Simulation summary

Within r2SCAN+U, monoclinic SrMoO₄ (P2₁/c) is found to have a BTE-calculated LTC along the a axis at room temperature using r2SCAN+U of 0.97 W/mK, a κ_lat,b (300 K, BTE, r²SCAN+U) of 1.03 W/mK, a c-axis lattice thermal conductivity at room temperature from the Boltzmann transport equation with r2SCAN+U of 1.05 W/mK, a largest principal value of the r2SCAN+U BTE lattice thermal conductivity tensor at room temperature of 1.05 W/mK, a phonon mean free path at 50% cumulative lattice thermal conductivity at room temperature (BTE, r2SCAN+U) of 1.7 nm and an average lattice thermal conductivity of the isotopically pure crystal at room temperature (BTE, r2SCAN+U) of 1.01 W/mK. Experimentally, SrMoO4 (I41/a) has a thermal conductivity of 4.04 W/(m K) (in the basal plane, 295 K, quoted from Flournoy and Brixner 1965). Experimentally, SrMoO4 (tetragonal, I41/a) has a thermal conductivity of 4.2 W/(m K) (single crystal, along c, 300 K).
Within LDA, a (0001) slab of hexagonal HgInPb₃Bi (P6̄) is found to have a vacuum work function of 4.33 eV.
Within HSE06, cubic ScNiAs (F4̄3m) is found to have a net magnetization of 0.00 Bohr magnetons per atom.
rhombohedral Hg₃SnO₂F₆ (R3̄m) was studied in B3LYP, where its cell volume per atom equals 16.3 Å3/atom.